Task: estimate the DFT (PBEsol) result for rhombohedral Hg$_5$MgS$_6$ in R32, No. 155 (remark: doubtful: it relaxed to a cell whose proportions differ from the given one's by over 8%).
Answer: Voigt–Reuss–Hill shear modulus 18.30 GPa, Young's modulus E in the Hill approximation 50.57 GPa, elastic modulus C$_{11}$ 118.4 GPa, elastic modulus C$_{12}$ 84.16 GPa, elastic modulus C$_{13}$ 48.77 GPa and elastic modulus C$_{33}$ 76.43 GPa

Q: What does hybrid DFT (HSE06) give for MgLa2HfO6 in R-3?
A: The E$_{form}$ is -3.52 eV per atom.

Q: What does MACE-MPA-0 (machine-learned potential) give for CuCN2 in R-3m (-3% uniaxial strain along [0001])?
A: The average volume per atom is 10.1 A^3/atom.
In the lab, unstrained CuCN2 (Cmcm) shows a volume of 10.86 Å³/atom (diffraction).

Q: What does r²SCAN+rVV10 give for orthorhombic CV$_2$W in Cmcm, No. 63 (uniaxially strained by +3% along [100])?
A: The density of states N(E) averaged over approximately E$_F$ ± 0.2 eV is 0.451 states/eV per atom.

Q: What does hybrid DFT (HSE06) give for tetragonal GaHg$_3$Sr in I4mm, No. 107 (remark: doubtful: it includes the strain energy of another functional's geometry)?
A: The E$_{form}$ is -0.36 eV per atom.

Q: What does SOGGA11-X give for Ca2PbCl6 in P-31m (+1.5% biaxial strain in the (0001) plane)?
A: The theoretical VBM–CBM gap is 6.60 eV.

Q: What does DFT (PBEsol) give for trigonal Al$_4$AsIn$_2$N$_5$ in P3m1, No. 156?
A: The average volume per atom is 13.7 A^3/atom.

Q: What does r²SCAN+D3(BJ) give for triclinic C$_{12}$H$_{10}$CuN$_{12}$ in P-1, No. 2 (-0.75% equibiaxial strain in (001))?
A: The length of lattice vector a is 6.208 Å, the b lattice parameter is 7.045 Å, the lattice parameter c is 9.242 Å, the mass density is 1.779 g/cc, the nearest-neighbor distance averaged over all atoms is 1.168 Å and the shortest H–neighbor distance in the first coordination shell is 1.009 Å.

Task: estimate the AM05 result for rhombohedral Ir$_2$MgMn in R-3m, No. 166.
Answer: theoretical VBM–CBM gap 0.00 eV

Task: estimate the DFT (r2SCAN) result for tetragonal Ag$_2$AlPd$_4$Zn in P4/mmm, No. 123.
Answer: mass density 10.15 g/cc, nearest-neighbor distance averaged over all atoms 2.648 Å, length of lattice vector a 4.126 Å, lattice parameter c 7.049 Å and mean bond length between the Al site and its 12 nearest neighbours 2.692 Å

Task: estimate the DFT (r2SCAN) result for monoclinic Al$_4$As$_3$CdSbSe in Pm, No. 6 (+0.75% equibiaxial strain in (100)).
Answer: hole effective mass m$_h$* harmonically averaged over directions 0.306 m0, strain energy E$_s$ 1.179 meV per atom and mean in-plane normal stress in the tension-positive convention 1.035 GPa

Q: What does BEEF-vdW give for rhombohedral GaInTe$_3$ in R3m, No. 160?
A: The average volume per atom is 30.6 A^3/atom.